First-principles data

ordered W0.75Mo0.25S2 (P-6m2); CHGNet 0.3.0+D3(BJ) (machine-learned potential); V/N: 18 Å³/atom
beta-Ge3N4 (P63/m), +1% biaxial strain in the (0001) plane; r2SCAN+D3(BJ); V/N: 12 Å³/atom
Er3Co2Si2 (Pbcm); PBE; V/N: 18 Å³/atom
ordered Ge0.25Si0.75 (P2/m), -1% [100] uniaxial strain; GFN1-xTB (tight binding); V/N: 22 Å³/atom
Pb2GeSiO8 (Cmm2), +0.5% biaxial strain in the (010) plane; PET-MAD-S 1.6 (machine-learned potential); V/N: 11 Å³/atom
PbGeSeS3 (P1); PET-MAD-S 1.6 (machine-learned potential); V/N: 29 Å³/atom
LaZr3Si4 (Pm), biaxially strained by -0.75% in the (001) plane; r2SCAN; V/N: 19 Å³/atom
hexagonal graphite (carbon); LDA; V/N: 9 Å³/atom; vs experiment: volume = 8.82 Å³/atom (diffraction)
Ba2SnTiO6 (P4/mmm); PBEsol; V/N: 13 Å³/atom
ordered Ge0.5Si4.5C (Cm), biaxially strained by +1.5% in the (010) plane; r2SCAN; V/N: 17 Å³/atom
Nb7MoN8 (Pmm2), biaxially strained by +1.6% in the (010) plane; PBEsol; V/N: 11 Å³/atom
aluminum (Al) (R-3m); PET-MAD-S 1.6 (machine-learned potential); V/N: 24 Å³/atom; vs experiment: Al (Fm-3m): volume = 16.41 Å³/atom (diffraction)